First-principles data

We ran HSE06 on monoclinic titanium tin nitride Ti3Sn2N5 (C2/m, no. 12) (under biaxial strain of -3% in the (010) plane) and found that its electronic density of states near the Fermi level (within about 0.2 eV) is 0.276 states/eV per atom.
In the lab, CrBiO3 (monoclinic distorted perovskite, C2/c) shows an ordered moment of 2.55 μB (powder, for Cr, neutron diffraction). We ran r²SCAN on cubic chromium bismuth oxide CrBiO3 (Pm-3m, no. 221) (remark: not the ground state) and found that its electronic density of states near the Fermi level (within about 0.2 eV) is 0.065 states/eV per atom, its spin polarization near the Fermi level is 83.37 % and its largest atomic spin magnetic moment is 2.445 Bohr magnetons.